Calculated properties

According to PW91, the (001) surface of TiSe (Pnma) (12.5 Å film) (remark: doubtful: it includes the strain energy of another functional's geometry) has a surface energy per unit area of 1.07 J m-2.

At the PBE+D3(BJ) level, trigonal Nb2O3Se (P3m1) shows a mean density of states in a window of roughly ±0.4 eV centred on EF of 0.696 states/eV per atom.

According to WC, a (010) film of ZrSi (about 8 Å thick, with C for the outermost Si) has a mean density of states in a window of roughly ±0.2 eV centred on EF of 0.381 states/eV per atom.

According to HSE06 hybrid DFT, the (110) face of zinc-blende GaP (film thickness 11.7 Å) has a computed band gap Eg of 1.88 eV. Experimentally, bulk GaP (F-43m) has a band gap of 2.26 eV (300 K).

According to DFT (PBE), a boron-on-carbon substitution (site 1 of 5) in 15R-SiC (1/20 substitution) has a computed widest gap in the density of states around EF of 1.426 eV and a computed energy separation between the highest filled and lowest empty states of 0.000 eV. Experiment gives undoped SiC (15R, R3m) a band gap of 3.0 eV (indirect).

According to DFT (PBEsol), the (11-20) face of CuPt-ordered InAs0.5Sb0.5 (film thickness 6.7 Å) has a surface energy per unit area of 0.49 J m-2.

According to DFT (PBEsol), an indium-on-magnesium substitution (next to 10 Mg and 2 Sb) in orthorhombic magnesium copper antimonide Mg6CuSb (Amm2) (8.33% In-doped) has a mean density of states in a window of roughly ±0.4 eV centred on EF of 0.352 states/eV per atom.

According to HSE06@PBE, the (11-20) face of rhombohedral calcium magnesium sulfide CaMgS2 (R-3m) (film thickness 3.8 Å) has an IP of 5.74 eV.

According to PET-OMat-S+D3(BJ) (machine-learned potential), a two-dimensional (2D) nanosheet of trigonal ordered GaTe0.5Se0.5 (P-3m1) (3-layer) has a cleavage energy of 0.31 J m-2.

At the PET-OMat-S (machine-learned potential) level, orthorhombic Hg4SeTeS2 (Pmm2) shows a bulk modulus of 42 GPa.

At the MACE-MPA-0 (machine-learned potential) level, trigonal ordered Zr0.5Ti0.5O (P321) shows an enthalpy of formation of -2.46 eV/atom.

At the r2SCAN+D4 level, the (11-20) face of trigonal Al2NP (P3m1) (film thickness 8.7 Å) shows an IP of 5.27 eV.

At the r2SCAN meta-GGA level, the (11-20) face of rhombohedral copper chromium selenide CuCrSe2 (R3m) (film thickness 7.4 Å) shows a work function φ of 5.00 eV.

At the DFT (PBE) level, ZrTaCN (R3m) shows a mean density of states in a window of roughly ±0.2 eV centred on EF of 0.305 states/eV per atom and a mean Fermi velocity ⟨vF⟩ of 7.395 10⁵ m/s.

At the DFT-LDA level, a sheet of HfTiSe2Te2 (Pm) (1 layer) shows a mean density of states in a window of roughly ±0.2 eV centred on EF of 0.315 states/eV per atom.

According to AM05, rhombohedral CdSiO3 (R32) has an electron effective mass m* of 0.25 m_e.

According to MACE-MPA-0 (machine-learned potential), monoclinic indium gallium aluminum phosphide In2Ga3AlP6 (Cm) has an atomic volume of 22.7 Å3/atom.

According to DFT (PBEsol), a neutral W-on-Ag antisite (site 1 of 2) in Ag2GeWSe6 (R3) (30-atom cell, from the pure elements) has a formation energy E_f of 0.43 eV.

At the DFT (PBEsol) level, the (100) face of epsilon-Ag3Sn (Pmmn) (film thickness 4.8 Å) shows a work function φ of 4.42 eV.

At the GW (G₀W₀@PBEsol) level, InGaPAs (Pmm2) shows a computed band gap Eg of 0.83 eV.

According to EAM (force field), rhombohedral Ni-Al compound Ni2Al5 (R-3m) has an atomic volume of 13.8 Å3/atom.

According to optB88-vdW, the (11-20) surface of AgIn (P3m1) (8.2 Å film) has a mean density of states in a window of roughly ±0.2 eV centred on EF of 0.281 states/eV per atom.

At the PBE+rVV10L level, NbWSe2Te2 (P-6m2) (remark: doubtful: it includes the strain energy of another functional's geometry) shows an enthalpy of formation of -0.42 eV/atom.

According to DFT (PBE), a germanium-on-gallium substitution (next to 2 P and 2 Sb) in monoclinic Ga3AlPSb3 (Cm) (16.7% Ge-doped) has a computed energy separation between the highest filled and lowest empty states of 0.000 eV.